First-principles data

BaNb7O9 (P4/mmm) / r²SCAN / volume per atom 12.9 Å3/atom; vs lab value: volume = 12.86 Å³/atom (diffraction)
LuCu6O8Cl (Fm-3m) / r²SCAN / calculated bandgap 0.00 eV
LaCl3 (lanthanum chloride) (P63/mmc) / r²SCAN / ΔHf -2.64 eV/atom; vs lab value: LaCl3 (P63/m): formation enthalpy = -1100 kJ/mol (298 K)
RbKMnCl5 (P4/nmm) / PBEsol+DMFT at 600 K / magnetic-ion contribution to the states at the poorer edge of that gap 42 %
YWCo3B4 (P21/m) / r²SCAN / volume per atom 10.3 Å3/atom
MnCN2 (I-42d) / r²SCAN / ΔHf -0.26 eV/atom
Co9H (P-3m1) / r²SCAN / density 8.99 g cm⁻³ / cohesive energy 4.45 eV/atom / density of states at the Fermi level 0.62 per eV per atom
alpha-RbYW2O8 / HSE / calculated bandgap 5.20 eV
ScPtIn (P-62m) / GGA-PBE / volume per atom 19.8 Å3/atom
SrLaCuGaO5 (Cm) / r²SCAN / volume per atom 13.6 Å3/atom
CuZn2GaSe4 (P-42c) / HSE / calculated bandgap 1.62 eV
Li8SrGa (Fm-3m) / r²SCAN / density 1.38 g cm⁻³ / cohesive energy 1.71 eV/atom